compound  space group  system  functional  calculated E_g (direct) [eV]  lab value
LiCuBr2  P-4m2  biaxially strained by +1.5% in the (001) plane  GW (G0W0 from PBE)  3.085  -
Si  -  -  HSEsol  3.305  smallest direct gap = 3.4 eV (300 K)
Pb2MgBr6  P-3m1  -  WC  2.854  -
t-ZrO2  -  -  PBE  4.164  ZrO2 (tetragonal, P42/nmc): smallest direct gap = 5.87 eV (film, nanostructure, 5 nm layers in Al2O3 nanolaminate, Al2O3 absorption subtracted, optical transmission and reflection)
SbOF  P21/c  -  PBEsol+D3  2.432  -
ordered AlAs0.5Sb0.5  P-4m2  biaxially strained by -2% in the (001) plane  GW (G0W0 from PBE)  1.164  -
LiBiZr2Se6  Pmm2  -  HSE06@PBE  1.906  -
Ba2ZrTiO6  P4mm  -  WC  2.494  -
Mg2SiO4  I4/mmm  at 10 gigapascals  HSE06@PBE  6.428  Mg2SiO4 (forsterite, Pnma) at ambient pressure: band gap = 7.8 eV
ordered In0.5Sc0.5N  P-4m2  biaxially strained by +1% in the (001) plane  PBEsol  1.923  -
Al3Sb2Bi  I-4m2  -  optB88-vdW  0.624  -
GaAl5Sb6  Cm  -  r²SCAN  1.172  -
Ta2O5  I4/mmm  at 7.5 GPa  PBEsol  1.735  Ta2O5 (Amm2) at ambient pressure: band gap = 4.0 eV (powder, diffuse reflectance)
anatase TiO2  -  biaxially strained by +0.8% in the (100) plane  mBJ  3.480  unstrained TiO2 (anatase, I41/amd): smallest direct gap = 3.98 eV (experiment quoted from earlier work)
rutile-type SiO2  -  shear strain of +3.6% between the [001] and [100] directions  RPBE  5.079  unstrained SiO2 (P42/mnm): optical gap = 8.75 eV (single crystal, 290 K, optical absorption threshold)
ZnTe  -  biaxially strained by -1.2% in the (001) plane  GW (G0W0 from PBEsol)  1.933  unstrained ZnTe (F-43m): band gap = 2.39 eV (2 K)
ordered CdTe0.75Se0.25  P-43m  biaxially strained by -3% in the (111) plane  LDA  0.400  -
CaSiO3  Pm-3m  with the lattice vectors of PbSiO3  GW (G0W0 from LDA)  4.840  -
Sn3N4  I-43d  -  PBEsol  0.297  Sn3N4 (γ, spinel, Fd-3m): band gap = 1.55 eV
Al2Ga4P3As3  P1  -1% axial strain in the [010] direction  HSEsol  2.172  -
InGaN2  P3m1  +2.4% uniaxial strain along [0001], other dimensions held  HSE06@PBE  1.135  In0.5Ga0.5N (alloy, wurtzite, P63mc): band gap = 1.75 eV (film, 295 K, optical absorption)
ScInAl2N4  I-4  +2.4% strain along [001], no Poisson relaxation  r²SCAN  3.114  -
Ag6InAuS4  R-3  -  HSE06@PBE  1.437  -
GeSi13  R3m  -  PBEsol  1.357  -